compound & space group & functional & cell volume per atom [Å³/atom] & observed \\
\hline
CaGe2PtRh & I-4m2 & r²SCAN & 18.1 & - \\
Ag2F6O3Ta2 & P212121 & r²SCAN & 14.2 & - \\
(H3O)Na3(UO2)2(SeO3)4·H2O & P-1 & r²SCAN+rVV10 & 13.2 & - \\
CoIn3Si2Y3 & P-62m & r²SCAN & 21.1 & - \\
AsRbRh & P4/nmm & r²SCAN+rVV10 & 30.1 & - \\
CNp & R-3m & r²SCAN & 16.0 & - \\
Cu2LaO2S2Y & P4mm & r²SCAN & 16.0 & - \\
FeSbTi2 & P21/m & r²SCAN & 16.6 & - \\
CoLi7N4 & P42/nmc & r²SCAN & 8.8 & - \\
Ti2PdPt9 & P4/mmm & r²SCAN & 15.1 & - \\
C4H12I4PtS2 & P21/c & r²SCAN+rVV10 & 15.1 & volume 16.09 Å³/atom (293 K, diffraction) \\
Al2CuRh & P4/mmm & r²SCAN & 13.1 & - \\
Cl8OsRb3 & P63mc & r²SCAN+rVV10 & 28.7 & - \\
S4Sc5Sn & I4/m & r²SCAN & 19.3 & - \\
Li4Mn3VS8 & R-3m & r²SCAN & 16.2 & - \\
B2Co3Er & P6/mmm & r²SCAN & 10.6 & volume 10.94 Å³/atom (diffraction) \\
Al8O14Si & Pmc21 & r²SCAN & 11.3 & - \\
P5SSc6 & C2/m & r²SCAN & 18.6 & - \\
HHgS & P21/c & r²SCAN+rVV10 & 19.7 & - \\
DyIn3Te6Y2 & C2/m & r²SCAN+rVV10 & 33.2 & - \\
Cu9LaSc2 & P63/mmc & r²SCAN & 15.1 & - \\
Be2Cl6CsK & C2/c & r²SCAN+rVV10 & 30.6 & - \\
Cu2Ge2Ni3 & R-3m & r²SCAN & 12.1 & - \\
SiTe3V & P-1 & r²SCAN+rVV10 & 27.6 & - \\